OFR2 gives GaAl3N2P2 in #156 a formation energy from the elements of -0.6 eV atom⁻¹. vdW-DF2 predicts that Nb2Rh2GaBi in #122 has a calculated minimum direct band gap of 0.386 eV. HSE06 gives KInCl3 in R3 a V/N of 33 Å³ per atom. HSE12s gives Cd8SeS3Te4 in #6 (at p = 1 GPa) a calculated band gap E_g of 0.9 eV. HSE12s gives CsCuAs in #12 ((100) plane strained biaxially by -1.5%) a D(E) averaged from about 0.2 eV below to about 0.2 eV above E_F of 0.310 states/eV per atom. SOGGA11 gives MnCo2Zn in #166 (remark: not the ground state; doubtful) a net spin moment of 0.0 μB per atom. HSE06 predicts that HfTiSi4C6 in #8 has a lowest photon energy hν with α ≥ 10 μm⁻¹ of 3.154 eV, a reflectivity at 589 nm of 28.43 %, an index of refraction at 589 nm of 3.284, an Im(ñ) at 589 nm of 0.006, an index of refraction at 193 nm of 2.039 and an Im(ñ) at 193 nm of 1.750. MS2 predicts that GeI2 in #186 (at the lattice parameters of GeAt2) has an electron effective mass of 0.34 m_e. r2SCAN gives AgFe2SbTe4 in Aem2 (remark: doubtful: it relaxed to a cell whose proportions differ from the given one's by over 8%) a V/N of 32 Å³ per atom. r2SCAN gives Cs2TeO2F4 in #139 an electron effective mass of 0.92 m_e. Experimentally, TiPt (Pm-3m) has a volume of 16.26 Å³/atom (diffraction). PBEsol predicts that alpha-TiPt has a V/N of 15 Å³ per atom. r2SCAN gives MgZrSe2 in #194 a cell length a of 3.736 Å, a c of 13.38 Å, a mass density of 5.613 g/cm3 and a mean nearest-neighbor separation of 2.710 Å. MACE-MPA-0 (machine-learned potential) predicts that Cd5Cu in #123 (remark: without LO-TO splitting) has a top zone-centre optical mode of 139 cm^-1. r2SCAN gives SrSnS3 in #63 a V/N of 23 Å³ per atom. Experimentally, Mo2As3 (C2/m) has b = 3.235, c = 9.643 Å (quoted from ICSD 43184, on the paper's own axes). r2SCAN gives Mo2As3 in C2/m (+0.8% biaxial strain in the (001) plane) a cell length a of 13.52 Å, a lattice parameter b of 3.300 Å, a c of 9.675 Å, a mass density of 7.843 g/cm3, a mean nearest-neighbor separation of 2.514 Å and a shortest Mo–X distance (X in the first shell) of 2.523 Å. MS2 predicts that TaCrIr6 in #123 (remark: doubtful: it includes the strain energy of another functional's geometry) has a formation energy from the elements of -0.4 eV atom⁻¹.